| Crystal | Symmetry | Functional | Mean atomic volume [Å³/atom] | experimental value |
|---|---|---|---|---|
| Ti$_{2}$NCl | P$\bar{6}$m2, hexagonal | PET-OMAD-S (machine-learned potential) | 11.9 | - |
| MnP-type NiSi | - | PET-OMat-S (machine-learned potential) | 12.1 | volume 12.10 Å³/atom (diffraction) |
| Pt$_{3}$Ru | Pm$\bar{3}$m, cubic | PET-OMat-S (machine-learned potential) | 15.2 | - |
| Al$_{2}$In$_{2}$P$_{3}$As | Cm, monoclinic | PW91 | 24.6 | - |